Calculated properties

Compound; Space group; System; Functional; Remark; Magnetization M [μB/atom]; experiment
hexagonal VCsCl3; -; -; PBEsol+SOC; -; 0.6; -
Mn6Te5S; R32; -; HSE; "not the ground state; doubtful: it relaxed to a cell whose proportions differ from the given one's by over 8%"; 2.5; -
Ag2CoI4; P-42m; spins up-up-down; r2SCAN+rVV10; -; 0.1; -
CrK3O4; I-42m; -; WC; -; 0.1; -
Co4Ni5Pt; Amm2; -; HSE; doubtful: the cells may be in different spin or electronic states, so their differences needn't come from the stated change; 1.2; -
FeCs2BrF6; I4/mmm; spins ferromagnetic; N12-SX; -; 0.5; -
NiCr4InSe8; F-43m; -; PBEsol+SOC; doubtful; 0.8; -
Ni4Co3; I4/mmm; at 6 GPa; r²SCAN; -; 1.2; -
SnCo4Fe8Ge3; P-43m; -; r2SCAN-L; -; 1.3; -
Ru2Ge; P6_3/mmc; -; GGA-PBEsol; -; 0.3; -
Ag3Cu2Mn3; Immm; -; r²SCAN; -; 1.6; -
Al3AgTi2; P6_3/mmc; -; r²SCAN; -; 0.3; -
Ta3Hf2Cr3C8; P2/m; +4.5% uniaxial strain along [001], other dimensions held; HSE; -; 0.5; -
MnCoSi; I4mm; on the lattice of MnCoGe; PBEsol+SOC; -; 1.0; -
RuCo2Si2; R3m; -; HSE; -; 0.4; -
NiInF3; Pm-3m; -; HSE; -; 0.0; -
Fe2ReSi3; Cmmm; -; r²SCAN; -; 0.7; -
SnFeMn2; P4/mmm; on the lattice of Mn2FeGe; DFT-LDA; -; 1.3; unstrained SnFeMn2 (alloy, P63/mmc): saturation moment per atom 1.045 μB (5 K, neutron powder diffraction)
UGe2; Cmmm; +3% biaxial strain in the (100) plane; GGA-PBEsol; -; 0.6; unstrained UGe2 (orthorhombic, ferromagnetic, Cmmm): saturation moment per atom 0.4667 μB
Sc3Hf2TaCo6; Cmmm; -; HSE; -; 0.3; -
CoNi3Cu4; I4/mmm; at 15 GPa; GGA-PBEsol; -; 0.3; -
MnCu4Te4; I-42m; -; r²SCAN; -; 0.4; -
AgNiCo3Nb; Cm; Cm order with 33% unlike pairs; HSE; -; 0.8; -
Pt7V; Fm-3m; at 2 GPa; DFT-LDA; doubtful; 0.1; -
Al5Ni4Co; P3m1; -2.4% biaxial strain in the (0001) plane; GGA-PBEsol; -; 0.1; -
FeYO3; R-3c; -; DFT-LDA; -; 0.7; -
Co3Mn; R-3m; -; r²SCAN; -; 2.2; Co0.75Mn0.25 (alloy, Fm-3m): saturation moment per atom 0.5 μB (magnetisation)
MnSrBaO4; I4mm; -; r²SCAN; -; 0.0; -
Heusler Co2MnSi; Fm-3m; -; WC; -; 1.2; saturation moment per atom 1.25 μB (L2_1 Heusler)
Mg2Cr2O7; C2/m; spins up-up-down; BLYP+U; -; 0.1; -
Fe2UGe2; I4/mmm; -; r²SCAN; doubtful; 0.5; -
Cr2FeTe4; C2/m; -; rMS-RPBEl; -; 1.2; -